Simulation summary

According to DFT (PBEsol), SbO2 in No. 225 has a C44 of 36.72 GPa, a Poisson's ratio from the Hill-averaged bulk and shear moduli of 0.349, a speed of sound (longitudinal, polycrystalline) of 5.990 km s⁻¹, a transverse acoustic velocity vT in polycrystalline form of 2.887 km s⁻¹ and a Debye characteristic temperature from elastic data of 422.4 K.

According to DFT (PBEsol), CuCoNb in No. 74 (-0.8% (001) biaxial strain) has a magnetic moment of 0.07 μB/atom.

At the PET-OMAD-S (machine-learned potential) level, VGaMg2P4 in No. 82 ((100)-plane biaxial strain: +2%, cell clamped out of plane) (remark: without LO-TO splitting) shows a highest phonon wavenumber at q = 0 (without LO–TO splitting) of 405 cm^-1.

At the LDA (VWN) level, ZrFe6Ge6 in P6/mmm (-2.4% biaxial strain in the (11-20) plane) shows a DOS within ~0.4 eV of EF of 1.054 states/eV per atom, a spin polarization P close to the Fermi level of -39.12 % and a largest local magnetic moment (spin contribution) of 1.435 Bohr magnetons. Experiment gives unstrained ZrFe6Ge6 (P6/mmm) an ordered moment of 1.96 μB (for Fe, 2 K, powder neutron diffraction).

According to DFT (PBEsol), Nb3Hf3C2N4 in No. 12 (ordered C2/m structure with 50% unlike-atom pairs) has an average volume per atom of 11.1 Å³/atom.

At the r2SCAN meta-GGA level, AuInSn in F-43m (on the lattice of PtInSn) shows a DOS within ~0.2 eV of EF of 0.265 states/eV per atom and a ⟨vF⟩ of 12.12 10⁵ m/s.

At the DFT (PBE) level, orthorhombic tridymite (SiO2) in No. 20 (uniaxial strain ε = +1.5% along [010]) shows an energy difference ΔE with respect to the unstrained lattice of 0.849 meV per atom and a uniaxial normal stress (compression negative) of 1.124 GPa.

At the MACE-MPA-0 (machine-learned potential) level, NbGaPb2O6 in No. 123 (+0.5% (100) biaxial strain) shows an average volume per atom of 13.3 Å³/atom.

According to DFT (PBEsol), Ni2CoFe3 in No. 47 has a calculated E_gap of 0.00 eV.

According to DFT (PBE), In5As3Sb2 in No. 5 (in the Ga5As3Sb2 lattice) has a calculated E_gap of 0.48 eV. When InAs0.6Sb0.4 (random alloy without CuPt ordering, F-43m) is measured, the band gap is 0.12 eV (film, 13 K, photoluminescence).

At the PET-OMAD-S+D3(BJ) (machine-learned potential) level, a sheet of In3GaTe4 (-1.5% biaxial strain in its plane) shows an energy difference ΔE with respect to the unstrained lattice of 3.225 meV per atom and a mean in-plane 2D stress (positive = tensile) of -0.940 N/m.

According to HSE06@PBE, Al4As3PO16 in No. 82 (+3% strain along [001], no Poisson relaxation) has a calculated E_gap of 6.20 eV.

According to DFT (PBE), Ni4SiGe3 in Pm (+1% biaxial strain in the (010) plane) (remark: doubtful) has an energy difference ΔE with respect to the unstrained lattice of 1.396 meV per atom.

At the r2SCAN meta-GGA level, anti-Ruddlesden–Popper Ca4As2O shows a length of lattice vector a of 4.547 Å, a cell parameter along the c axis of 15.40 Å, a calculated density of 3.401 g/cm^3 and an average distance from each atom to its closest neighbor of 2.572 Å. As measured, Ca4As2O (I4/mmm) has a = 4.537 Å.

According to r2SCAN meta-GGA, LiCo2C2O7 in Cc has a largest local magnetic moment (spin contribution) of 2.860 Bohr magnetons.

According to DFT (PBE), WTeO6 in No. 127 (remark: doubtful) has a hole effective mass (harmonic mean over directions) of 1.729 m_e.

At the SevenNet-l3i5 (machine-learned potential) level, SnGeSi2O8 in Imm2 shows an average volume per atom of 9.5 Å³/atom.

According to r2SCAN meta-GGA, In4CuAg3 in No. 25 has a calculated E_gap of 0.00 eV.

According to DFT-LDA, Sn2Ag3Au3 in No. 187 has a calculated E_gap of 0.00 eV.

According to DFT (PBEsol), ZnHgNiCr in No. 99 (under an applied pressure of 8 GPa) has a calculated E_gap of 0.00 eV.

According to SevenNet-l3i5 (machine-learned potential), Zn3CdSe4 in No. 38 has an average volume per atom of 26.5 Å³/atom.

According to RPBE, Sc3BN4 in No. 6 (under an applied pressure of 3 GPa) has a hole effective mass (harmonic mean over directions) of 0.984 m_e.

According to DFT (PBEsol), IrPbBaO4 in No. 107 has an average volume per atom of 14.5 Å³/atom.

At the rev-vdW-DF2 level, Al2PAs in No. 8 (uniaxial strain ε = -0.5% along [100]) (remark: doubtful: it includes the strain energy of another functional's geometry) shows an energy difference ΔE with respect to the unstrained lattice of 0.646 meV per atom.

At the PET-OMAD-S (machine-learned potential) level, cubic AlLaO3 (uniaxial strain ε = -1% along [110]) shows a frequency of the lowest Γ-point optical mode (negative values denote imaginary frequencies) of 97.50 cm^-1.

At the r2SCAN meta-GGA level, Co9NbTi2 in No. 65 shows a DOS within ~0.4 eV of EF of 1.073 states/eV per atom.

According to PET-OMat-S (machine-learned potential), Ca2OF2 in No. 65 (under an applied pressure of 3 GPa) has an average volume per atom of 14.3 Å³/atom.

According to r2SCAN meta-GGA, an ultrathin sheet of GaInSe2 (remark: doubtful) has an EA of 4.35 eV.

According to r2SCAN meta-GGA, Ti2SiGe3 in No. 5 (uniaxial strain ε = -1% along [001]) has a length of lattice vector a of 4.974 Å, a unit-cell edge length b of 8.539 Å, a cell parameter along the c axis of 4.956 Å, a calculated density of 6.186 g/cm^3, an average distance from each atom to its closest neighbor of 2.579 Å and a minimum distance from Ge to its nearest neighbors of 2.577 Å.

At the DFT (PBE) level, AlBN2 in No. 8 ((001)-plane biaxial strain: +1%, cell clamped out of plane) (remark: doubtful) shows a hole effective mass (harmonic mean over directions) of 0.972 m_e.

At the r2SCAN meta-GGA level, Al3ScC3 in No. 194 (uniaxial strain ε = -0.5% along [0001]) shows an energy difference ΔE with respect to the unstrained lattice of 0.341 meV per atom and a uniaxial normal stress (compression negative) of -1.632 GPa.

At the PBE+U level, CsVSiO4 in P63 shows a formation energy of -2.74 eV atom⁻¹.